Simulation summary

MgCd2Se2Te (P3m1)
functional: PET-OMAD-S (machine-learned potential)
V/N: 29.4 Å³/atom

hafnium titanium nitride Hf2Ti2N3 (C2/m), (001) face, t_film = 15.2 Å
functional: optB88-vdW
mean density of states in a window of roughly ±0.2 eV centred on EF: 0.573 states/eV per atom

TaRh3 intermetallic (P6_3/mmc), (0001) face, t_film = 4.4 Å
functional: r2SCAN
γ_surf: 2.39 J/m²

VCr5 intermetallic (Cmmm)
functional: TM
mean density of states in a window of roughly ±0.2 eV centred on EF: 0.560 states/eV per atom

PtNi8 intermetallic (I4/mmm)
functional: PET-OMat-S (machine-learned potential)
formation energy per atom: -0.03 eV/atom

CaNi2P2O8 (R-3), neutral calcium vacancy defect, 52-atom simulation cell
functional: PBEsol
remark: doubtful: the moment doesn't fit the electron count, so bands are partly filled on this k-mesh
net spin magnetisation per cell: 2.252 Bohr magnetons
maximum site-projected spin moment: 1.604 Bohr magnetons

B2 MnPd (Pm-3m), In substituting for Pd, 1 in 16
functional: r2SCAN
remark: not the ground state
mean density of states in a window of roughly ±0.4 eV centred on EF: 0.425 states/eV per atom
spin polarization near EF: -28.65 %
net spin magnetisation per cell: 72.41 Bohr magnetons
maximum site-projected spin moment: 4.260 Bohr magnetons

PbCdBr2I2 (C2/m), ultrathin sheet, 2 layers thick
functional: HSE06+D3(BJ)
E_vac − E_CBM: 3.45 eV

cadmium chloride CdCl2 (R-3m), ultrathin sheet, 3 layers thick
functional: LDA
computed Eg^dir: 3.382 eV
experimental value: bulk CdCl2 (R-3m): band gap 6.4 eV (single crystal, near-normal-incidence reflectance)

lithium barium niobium oxide LiBa3Nb2O9 (P-3m1), neutral barium vacancy defect (site 1 of 2), 45-atom supercell, referenced to the pure elements
functional: HSE06
remark: doubtful: it includes the strain energy of another functional's geometry
defect formation energy: 11.08 eV

zirconium ruthenium silicide ZrRuSi (Cc), neutral silicon vacancy defect (next to 3 Ru and 6 Zr), 36-atom simulation cell
functional: HSE06
mean density of states in a window of roughly ±0.4 eV centred on EF: 0.360 states/eV per atom

TaRhP (Pnma), (010) surface, 5.6 Å film
functional: HSE06
computed VBM–CBM gap: 0.00 eV
experimental value: bulk TaRhP (C37 (Co2Si type), Pnma): band gap 0 eV (a metal, no gap)

ZrPtS3Se (P3m1), chlorine incorporated on the sulfur sublattice (site 3 of 3), substitution level 1/12
functional: r2SCAN+D3(BJ)
substitution energy E_sub: -0.18 eV

IrRh2Pt intermetallic (R-3m), (11-20) face, t_film = 12.2 Å
functional: LDA
computed VBM–CBM gap: 0.00 eV

mercury sulfide HgS (P4_2/mnm), neutral mercury vacancy defect, 32-atom simulation cell
functional: r2SCAN+D4
computed largest Eg near the Fermi energy: 0.313 eV
computed energy of the lowest unoccupied state relative to the highest occupied state: 0.000 eV
experimental value: undoped HgS (α (cinnabar), P3121): band gap 2.03 eV (298 K, direct)

altaite (PbTe), magnesium incorporated on the lead sublattice, substitution level 1/16
functional: r2SCAN+rVV10
substitution energy E_sub: -0.70 eV